According to r2SCAN+rVV10, monoclinic As2KTe in P21/m has an energy given off on taking up O2 of 4.89 eV per molecule and a mass that the first step takes up as O2 of 3.4 %.
At the DFT (PBE) level, tetragonal Ru2Si2Y in I4/mmm shows a formation energy of -0.90 eV/atom.
At the r2SCAN+rVV10 level, tetragonal CuOTl in I-4 shows a bulk modulus of 35 GPa.
At the r2SCAN+rVV10 level, orthorhombic potassium cuprate(III) in Cmcm shows a density of 3.35 g/cm³, an energy above competing phases of -63 meV/atom and a cohesive energy of 3.85 eV/atom.
At the r2SCAN meta-GGA level, tetragonal BaGe2Mn2 in I4/mmm shows a largest atomic moment of 3.92 μB, a magnetisation of 0.00 T, a size of the spin polarisation at Fermi level of 0.0 % and a lead of parallel spins over the best other order of -92 meV per magnetic atom. Experiment gives it an ordered moment of 3.66 μB (for Mn, 2 K, neutron powder diffraction).
At the r2SCAN meta-GGA level, orthorhombic H8Rh3 in Cmmm shows a magnetic moment of 0.00 μB/atom.
According to r2SCAN meta-GGA, cubic S4ThU3 in Pm-3m has a volume of 22.6 Å³/atom.
According to HSEsol, KAu3S2 in R-3m has a calculated least direct gap of 2.18 eV and a density of 6.05 g/cm³.
According to PBE+U, hexagonal Cl3LiV in P6322 has a magnetic moment of 0.00 μB/atom.
At the r2SCAN+U+rVV10 level, orthorhombic manganic oxide in Fdd2 shows a largest atomic moment of 3.36 μB, a magnetisation of 1.87 T and a lead of parallel spins over the best other order of 11.1 meV per magnetic atom. Measurements on Mn2O3 (Pbca) find an ordered moment of 4.2 μB (for Mn, 2 K, neutron powder diffraction).
At the DFT (PBE) level, La2MgMnO6 in I4/m shows a largest atomic moment of 2.37 μB, a magnetisation of 0.00 T and a lead of parallel spins over the best other order of -11 meV per magnetic atom.
At the PBE+U, of the electrons alone level, cubic Cs2F6MoNa in Fm-3m shows a refractive index of 1.536 and a birefringence of 0.000.
According to DFT (PBE), CoCl2 in Cmce has a formation energy of -0.61 eV/atom. Measurements on CoCl2 (R-3m) find a formation enthalpy of -312.75 kJ/mol (298.15 K).
According to r2SCAN+D4, rhombohedral H2OSi in R-3 has a magnetic moment of 0.00 μB/atom.
According to r2SCAN meta-GGA, tetragonal GdH4Sr in P4/mmm has a volume of 14.2 Å³/atom.
According to r2SCAN meta-GGA, monoclinic zinc metaphosphate in C2 has a formation energy of -2.17 eV/atom. Experimentally, ZnP2O6 (phase not stated) has a formation enthalpy of -497.9 kcal/mol (single crystal, 298.15 K).